DFT results

crystal; space group; system; method; remark; result; expt.
orthorhombic MgZnF₄; Cmmm, No. 65; temperature: 300; Boltzmann equation in PET-MAD, on a structure that the potential relaxed and DFT didn't; -; "fractional contribution of the wave-like channel to κph at room temperature from the BTE using a machine-learning potential (MLP) 4.00 %; Γ_4ph/Γ_total of heat-carrying modes (300 K, BTE, ML potential) 10.0 %; Λ50 at room temperature (phonon BTE, MLIP) 12.7 nm; κ_lat (a axis, 300 K, MLIP-BTE) 8.38 W m⁻¹ K⁻¹; b-axis lattice thermal conductivity at room temperature (machine-learned interatomic potential, phonon BTE) 8.30 W m⁻¹ K⁻¹; lattice thermal conductivity along the c axis at room temperature (BTE, MLIP) 13.92 W m⁻¹ K⁻¹"; -
trigonal W₃Se₂S₄; P-3m1, No. 164; -; r²SCAN+D4; -; atomic volume 19.1 A^3/atom; -
rhombohedral Ga₇GeAs₃S₄; R3m, No. 160; -; r²SCAN+rVV10; -; ΔEf -0.55 eV/atom; -
rhombohedral Re₃C; R-3c, No. 167; -; r²SCAN; -; ΔEf 0.19 eV/atom; -
α-SnO; P4/nmm; -; r²SCANh; -; ΔEf -1.33 eV/atom; formation enthalpy -68.4 kcal/mol (single crystal, 298 K)
PtSbAs; P213; -; r²SCANh; -; total magnetic moment per atom 0.00 μ_B/atom; -
orthorhombic FeTeO₃; Pnma, No. 62; -; r²SCAN+U; -; "maximum on-site magnetic moment 3.45 Bohr magnetons; saturation magnetisation μ_0M_s 0.00 T; energy of the lowest non-ferromagnetic order relative to the ferromagnetic state -17 meV per magnetic atom"; -
MnRuSn; Pnma; -; r²SCAN; -; ΔEf -0.12 eV/atom; -
rhombohedral NaInS₂; R-3m, No. 166; -; r²SCAN; -; atomic volume 20.9 A^3/atom; volume 20.76 Å³/atom (diffraction)
rhombohedral Ba₆IrSb; R3, No. 146; -; r²SCAN; the magnetic order is undecided; total magnetic moment per atom 0.21 μ_B/atom; -
Ti8N7; Fm-3m; spin-orbit: if heavy; linear response in r²SCAN; -; λe-ph 0.95; -
YSiBr5; P21/m; (10-4) surface; r²SCAN; -; surface formation energy 0.03 J m-2; -
CuHgAlTe3; P2221; temperature: 300; r²SCAN; -; "largest eigenvalue of κ_lat (r2SCAN, phonon BTE, T = 300 K) 0.88 W m⁻¹ K⁻¹; isotopically pure average lattice thermal conductivity at room temperature (r2SCAN, BTE) 0.68 W m⁻¹ K⁻¹; proportion of the scattering of heat-conducting phonons due to four-phonon processes at room temperature with the r²SCAN meta-GGA 32 %; Λ at κ_cum/κL = 0.5 (r2SCAN phonon BTE, 300 K) 6.8 nm; κL along a at room temperature (BTE, r2SCAN) 0.26 W m⁻¹ K⁻¹; phonon thermal conductivity along b at room temperature from r²SCAN Boltzmann transport calculations 0.88 W m⁻¹ K⁻¹"; -
Mg3BiSb5; I212121; -; Boltzmann equation in r²SCAN+rVV10; -; "proportion of κL due to wave-like phonon tunnelling at room temperature (Boltzmann equation, r2SCAN) 4.99 %; highest-to-lowest directional ratio of lattice thermal conductivity κl at room temperature obtained by solving the BTE with r2SCAN force constants 1.85; smallest eigenvalue of the κL tensor at room temperature (r2SCAN-BTE) 1.26 W m⁻¹ K⁻¹; mean fractional phonon linewidth at room temperature from r²SCAN Boltzmann transport calculations 1.43 %; average lattice thermal conductivity at room temperature from the Boltzmann transport equation with r2SCAN 1.78 W m⁻¹ K⁻¹"; -
rhombohedral sodium niobium oxide (NaNbO₃); R-3, No. 148; gap: HSE06, wavelength: 589, thickness: 500; r²SCAN with independent particles and HSE06's gap, where absorption reaches 1 per μm; by direct transitions alone, 0.03 eV above the indirect gap; photon energy at which the absorption coefficient reaches 1 μm⁻¹ 5.67 eV; -
Mg2Hf2OHF13; P1; -; r²SCAN+rVV10; -; calculated energy gap 5.11 eV; -
orthorhombic Bi₃ScO₇; C222₁, No. 20; -; r²SCAN; -; atomic volume 14.2 A^3/atom; -
TiVO3; R3c; -; r²SCAN; -; calculated energy gap 0.48 eV; -
monoclinic SnGeS₂; P2₁/m, No. 11; temperature: 600, bands: hse06, carriers: electrons, doping: 19; strained cells' levels (r²SCAN, without spin-orbit coupling); -; deformation potential Ξ of the conduction band 2.3 eV; -
hexagonal zirconium diiodide (ZrI₂); P6₃/mmc, No. 194; -; HSE06+D3; -; atomic volume 28.6 A^3/atom; ZrI2 (P21/m): volume 31.61 Å³/atom (diffraction)
Mg4HgCd2ZnSb16; P1; -; HSE; -; calculated energy gap 0.83 eV; -
orthorhombic NaSrHgBi; Amm2, No. 38; -; HSE; -; calculated energy gap 0.00 eV; -
rhombohedral BeSi₂S; R3m, No. 160; -; r²SCAN; -; calculated energy gap 0.79 eV; -
trigonal MgBe₄Te₄S; P3m1, No. 156; -; r²SCAN+rVV10; -; "mass density 4.44 g/cm³; E_compound − E_competing phases 33 meV per atom; atomization energy per atom 3.74 eV/atom"; -